| formula | space group | case | functional | remark | result | lab value |
|---|---|---|---|---|---|---|
| TiPdIrAu | #119 | - | DFT-r2SCAN | without LO-TO splitting | highest Γ-point phonon frequency 216 cm-1 | - |
| KLiZrF$_6$ | #149 | - | MS-PBEl | - | calculated band-gap energy 7.48 eV | - |
| ZrFeCo$_4$ | #216 | - | DFT-r2SCAN | - | formation energy -0.17 eV/atom | - |
| LiTaF$_6$ | #12 | - | PET-MAD-S 1.6 (machine-learned potential) | without LO-TO splitting | highest Γ-point phonon frequency 695 cm-1 | - |
| PtTa$_2$S$_3$Se$_3$ | #156 | - | rVV10 | - | formation energy -0.73 eV/atom | - |
| Ag$_2$HgSnTeSe$_3$ | #8 | - | PET-OMat-S (machine-learned potential) | - | lowest q = 0 optical phonon frequency ν$_{opt}$ (minus sign if imaginary) 23.60 cm-1 | - |
| Cu3N | Pm-3m | +0.8% biaxial strain in the (110) plane | HISS | - | V/N 13.9 A^3/atom | unstrained Cu3N (Pm-3m): volume 13.87 Å³/atom (diffraction) |
| RuCu$_2$Al | #216 | - | PET-OMat-S (machine-learned potential) | - | lowest q = 0 optical phonon frequency ν$_{opt}$ (minus sign if imaginary) 166.5 cm-1 | - |
| MgCN$_2$ | #166 | - | vdW-DF3-opt1 | - | V/N 10.8 A^3/atom | - |
| Hf4InC2As | P-6m2 | - | DFT-PBEsol | - | elastic constant C$_{33}$ 273.9 GPa; elastic constant C$_{44}$ 107.2 GPa; Poisson's ratio (Hill) 0.238; longitudinal wave velocity of the polycrystalline aggregate 4.907 km/s; transverse acoustic velocity v$_T$ in polycrystalline form 2.878 km/s; θ$_D$^el 374.2 K | - |
| Cs$_3$SeO$_4$H | #215 | - | MACE-MPA-0 (machine-learned potential) | - | V/N 26.0 A^3/atom | - |
| AgTlS | P4/nmm | - | DFT (LDA) | - | V/N 21.4 A^3/atom | - |
| Ni2In-type CaH2 | P63/mmc | started as Cmcm | DFT-r2SCAN | - | calculated minimum direct band gap 2.825 eV | - |
| SiO2 | C2 | -2.4% biaxial strain in the (010) plane, other dimensions held | evGW0@r2SCAN | - | calculated band-gap energy 9.31 eV | unstrained SiO2 (amorphous, fused silica): band gap 8.9 eV |
| Al$_3$B$_2$As$_5$ | #44 | - | PBEsol+D3(BJ) | - | direction-averaged hole mass m$_h$ (harmonic mean) 0.236 m_0 | - |
| AuInTe$_2$ | #160 | - | PBEsol+D3(BJ) | - | V/N 31.5 A^3/atom | - |